Calculated properties

Ag2CoI4 [P-42m], up-up-down magnetic order / DFT-HSE06 / theoretical energy gap: 2.7 eV
ScTaS4 [P2/m], +2.4% biaxial strain in the (100) plane / rVV10 / E_strain: 11.36 meV atom⁻¹ / ⟨σ_∥⟩ (tension positive): 3.401 GPa
Y2Sc2O [P4/mmm], P = 6 GPa / r2SCAN-L / electronic DOS in a window of about ±0.2 eV centered on the Fermi energy: 1.040 states/eV per atom
Mg3MoN4 [Pmn21], +1.5% biaxial strain in the (010) plane, other dimensions held / HSE06+BSE / binding energy of the first direct exciton: 0.859 eV / first bright exciton energy E_X: 3.733 eV / refractive index at 589 nm including excitonic effects: 2.432
Sc3RhPd2Ga3 [P-62m] / LAK (remark: doubtful: it includes the strain energy of another functional's geometry) / formation enthalpy: -0.8 eV atom⁻¹
21R-silicon carbide / revTPSS / hole eff. mass (directional harmonic avg.): 0.617 m₀ [expt.: SiC (6H, P63mc): hole mass 1 m_e (p-type, Hall measurements)]
C18H4Cl4As4S4 [P-1], uniaxial [001] strain of +1.5% / HSE12s+SOC / theoretical energy gap: 1.4 eV
hcp argon, P = 1 GPa / HSE06+D3 / volume per atom: 34 Å³/atom
AgCo4 [I4/m] / DFT (LDA) (remark: doubtful: it includes the strain energy of another functional's geometry) / formation enthalpy: 0.3 eV atom⁻¹
C4H11NO2Te [Pmn21], at 3 GPa / PET-OMAD-S+D3(BJ) (machine-learned potential) (remark: without LO-TO splitting) / maximum zone-center phonon frequency (no LO-TO splitting): 3145 cm^-1
AlGa3Ge4O14 [P1] / HSE12s / theoretical energy gap: 5.3 eV
Ir2Ni4In2C [P4/mmm] / DFT-HSE06 / theoretical energy gap: 0.0 eV
Ca2ZnTe3 [Immm] / DFT-PBEsol / volumetric mass density: 5.111 g/cm3 / mean nearest-neighbor separation: 2.968 angstrom / unit cell dimension a: 4.268 angstrom / lattice parameter b: 6.206 angstrom / c lattice constant: 12.96 angstrom / mean distance between the zinc site and the 6 closest atoms: 2.950 angstrom
Ti2Fe2Rh2InAl [P-4m2] / DFT-HSE06 (remark: doubtful) / theoretical energy gap: 1.0 eV
Zr3Pt4Sb4 [I-42m] / DFT-PBEsol / elastic stiffness c13: 97.14 GPa / elastic stiffness c33: 180.5 GPa / elastic stiffness c44: 56.79 GPa / Poisson's ratio from the Hill-averaged bulk and shear moduli: 0.320 / longitudinal wave speed c_L in a polycrystal: 4.369 km/s / aggregate shear-wave velocity V_S: 2.250 km/s
Li2SnF6 (lithium hexafluorostannate) [P321] / DFT-r2SCAN (remark: without LO-TO splitting) / maximum zone-center phonon frequency (no LO-TO splitting): 594 cm^-1
HfZrNi2Si4 [P4mm] / MACE-MPA-0 (machine-learned potential) / volume per atom: 15 Å³/atom
YAgSSe [P2_1], P = 8 GPa / AM05 / hole eff. mass (directional harmonic avg.): 0.405 m₀
InGa4P2As3 [Imm2] / DFT-r2SCAN / unit cell dimension a: 3.999 angstrom / lattice parameter b: 4.008 angstrom / c lattice constant: 28.45 angstrom / volumetric mass density: 4.956 g/cm3 / mean nearest-neighbor separation: 2.435 angstrom
LaGeBi2 [P4/mmm] / PET-OMat-S (machine-learned potential) / lowest zone-center optical phonon frequency (negative if imaginary): 66.25 cm^-1
pyrochlore Sc2Si2O7 [Fd-3m] / DFT-r2SCAN / unit cell dimension a: 9.301 angstrom / volumetric mass density: 4.261 g/cm3 / mean nearest-neighbor separation: 1.845 angstrom [expt.: a = 9.287 Å (powder, X-ray diffraction), density 4.28 g/cm³ (pyrochlore)]
Cu4Al [P2_13], (110)-plane biaxial strain: -1% / EAM (force field) / E_strain: 0.697 meV atom⁻¹ / ⟨σ_∥⟩ (tension positive): -0.854 GPa
NbIr2Co [Ama2] / SevenNet-0 (machine-learned potential) / G_H: 52.98 GPa / VRH Young's modulus: 149.1 GPa / Poisson's ratio from the Hill-averaged bulk and shear moduli: 0.407 / longitudinal wave speed c_L in a polycrystal: 4.671 km/s / aggregate shear-wave velocity V_S: 1.847 km/s / elastic Debye temperature θ_D: 256.5 K
AlCo3Ag [R3m] / MACE-MPA-0 (machine-learned potential) / bulk modulus B: 143 GPa